Calculated properties

According to DFT-HSE06, ZnLiNaO₂ (space group C2/m) has a calculated minimum direct band gap of 3.66 eV.

According to r²SCAN+U, a (01-12)-oriented surface of Ti₂MnZnO₆ (space group R3) (on: anion) has a H adsorption energy at an anion site of 0.08 eV.

At the OFR2 level, IrFe₅Si₂ (space group P-4m2) shows a theoretical density of 9.68 g/cc and a total DOS at the Fermi energy of 0.53 per eV per atom.

According to a fit to the RPA's screening (on r²SCAN's bands), ZnCu₂GeTeS₃ (space group Cm) has a range-separation parameter μ of 1.25 Å⁻¹.

At the DFT-HSE06 level, Ca3P2 (space group C2/m) shows a calculated minimum direct band gap of 2.56 eV.

At the DFT-r2SCAN level, a (310)-oriented surface of B2 ZnTi (space group Pm-3m) shows a work function Φ of 3.9 eV.

Experiment gives FeAsSe (P21/c) a band gap of 0.6 eV (arsenopyrite type, ceramic, thermal gap, from resistivity at 600-900 K, resistivity vs temperature) and a band gap of 0.6 eV (arsenopyrite type, ceramic, thermal gap, from data at 600-900 K, resistivity versus temperature). According to DFT-HSE06, arsenopyrite-type FeAsSe has a calculated minimum direct band gap of 1.30 eV and a calculated SOC-corrected band gap of 1.13 eV.

According to DFT-HSE06, Co₈Sr₈O₂₃ (space group I4/mmm) has a calculated band gap E_g of 0.0 eV.

Experiment gives Zr3N4 (Pnma) a band gap of 1.8 eV (optical absorption). According to r²SCANh, o-Zr₃N₄ has a calculated band gap E_g of 2.0 eV.

At the r²SCAN+rVV10 level, K₂S₂ (space group P-62m) shows a bulk modulus B of 22 GPa.

At the rev-vdW-DF2 level, InScTe₃ (space group Cmc2₁) shows a theoretical density of 5.68 g/cc and a total DOS at the Fermi energy of 0.178 per eV per atom.

According to r²SCAN+rVV10, a (001)-oriented surface of ThTl₂Te₃ (space group P2₁/m) has an IP of 4.6 eV.

According to DFT-r2SCAN, InZr₃C₂ (space group P6₃/mmc) has a theoretical density of 6.86 g/cc, an E_compound − E_competing phases of -14 meV atom⁻¹, a cohesive energy of 6.70 eV/atom and a total DOS at the Fermi energy of 0.25 per eV per atom.

At the DFT-r2SCAN level, a (221)-oriented surface of FeTi (space group Pm-3m) (spin polarization neglected) shows a work function Φ of 4.0 eV.

According to DFT-r2SCAN, the (0001) surface of Zr5Sn3P (space group P63/mcm) has a work function Φ of 3.6 eV.

At the DFT-r2SCAN level, Er₂CO (space group R-3m) shows a ΔE_f of -2.0 eV/atom.

At the r²SCAN+rVV10 level, LiBS2 (space group I-42d) shows an energy separation to the next conduction band at the CBM of 2.65 eV, a minimum splitting between the top two valence bands near the VBM of 0.68 eV, a minimum eigenvalue of the hole effective-mass tensor of 0.42 mₑ, a largest principal effective mass of holes of 0.63 mₑ, a depth of the highest opposite-spin valence state below the valence band maximum of 0.00 eV and a VB1–VB2 splitting at the VBM of 0.74 eV.

At the DFT-r2SCAN level, a (310)-oriented surface of CoMn (space group Pm-3m) shows a work function Φ of 4.0 eV.

At the DFT-r2SCAN level, AgCu₇₂Si₂₃ (space group P-6m2) shows a magnetic moment per atom of 0.0 μB per atom.

According to r²SCAN+rVV10, Al₂ScGe (space group I4/mmm) has a magnetic moment per atom of 0.0 μB per atom.

According to DFT-r2SCAN, a single gold impurity atom in RhNb₂Hf₂ (space group I4/mmm) has a solution enthalpy ΔH_sol of gold of -1.30 eV, an Au solution enthalpy at saturation of 0.08 eV and a volume change per Au solute atom of 4.4 Å^3.

At the DFT-r2SCAN level, Rb2Pb2O3 (space group I213) shows a magnetic moment per atom of 0.0 μB per atom.

According to r²SCAN+D4, a (11-2)-oriented surface of VTe₂I₂ (space group C2/m) has a γ_surf of 0.1 J m⁻².

According to r²SCAN+rVV10, ScSbS₃ (space group P2₁/m) has a theoretical density of 3.76 g/cc, an E_compound − E_competing phases of 48 meV atom⁻¹ and a cohesive energy of 4.47 eV/atom.